Formula & Symmetry & Case & Method & Remark & Result & experiment \\
\hline
AgCuS & Cmcm & (130) slab & r²SCAN & on (130), nearest to Ag and S & r2SCAN activation energy for H2 dissociation from the gas phase 1.40 eV; ETS for H2 dissociation in r2SCAN 1.40 eV & - \\
Rb2PdS2 & Immm & - & HSE & - & calculated VBM–CBM gap 2.28 eV & - \\
AlSbO4 & P21212 & (102) slab & r2SCAN+rVV10 & - & surface energy per unit area 2.02 J/m² & - \\
FeOCl & Pmmn & - & r2SCAN+rVV10 & - & largest local moment 3.73 μB; saturation magnetisation μ_0M_s 0.00 T; min(E_non-FM) − EFM -183 meV per magnetic atom & - \\
KSbF6 & R-3 & - & LDA & - & density 4.23 g/cm³ & KSbF6 (cubic, Ia-3): density = 3.457 g/cm³ \\
Cs6Zn2O5 & Cm & O_i center & r²SCAN & - & binding energy of an extra oxygen atom to the host lattice 0.42 eV; lattice volume expansion due to a single oxygen interstitial 6.9 Å³; Δμ_tot of the cell upon incorporation of a single O atom 0.00 μB & - \\
c-GaN with 10^16 cm⁻³ of Mg incorporated during growth at 850 °C and anion share 0.88 & - & - & r2SCAN & - & EF at 300 K 0.239 eV; acceptor ionisation energy 0.127 eV & - \\
Tl in Ir at 720 °C & - & - & GGA-PBEsol & - & solute–vacancy binding energy 0.615 eV; relaxation volume per solute atom 6.06 Å³; attempt frequency 1.98 THz & - \\
RbHoO2 & R-3m & - & r²SCAN & - & average volume per atom 16.8 Å^3/atom & volume = 16.76 Å³/atom (diffraction) \\
nitrogen-doped Cu2O with a dopant concentration of 10^18 cm⁻³, grown at 900 °C and anion share 0.4 & - & - & r2SCAN & - & decimal logarithm of the compensation charge density in cm⁻³ 16.24 & - \\
CsLa3Sb2Te2 & P63/mmc & - & r2SCAN+rVV10 & - & magnetic moment 0.00 μ_B/atom & - \\
H|Si4|CH3 at +0.5% strain with 17×10¹² electrons per cm² & - & - & r²SCAN & - & Stark shift of Eg -47 meV & - \\